G-phase Ta6Ni16Si7: calculated and measured properties

### Lattice constant a
| source | value | notes |
|---|---|---|
| expt. | 11.22 Å | G phase, Mg6Mn23 type |
| expt. | 11.215 Å | Th6Mn23 type (G phase) |
| expt. | 11.217 Å | powder X-ray diffraction |
| DFT-PBEsol | 11.12 Å | calculated |
| DFT-PBE | 11.23 Å | calculated |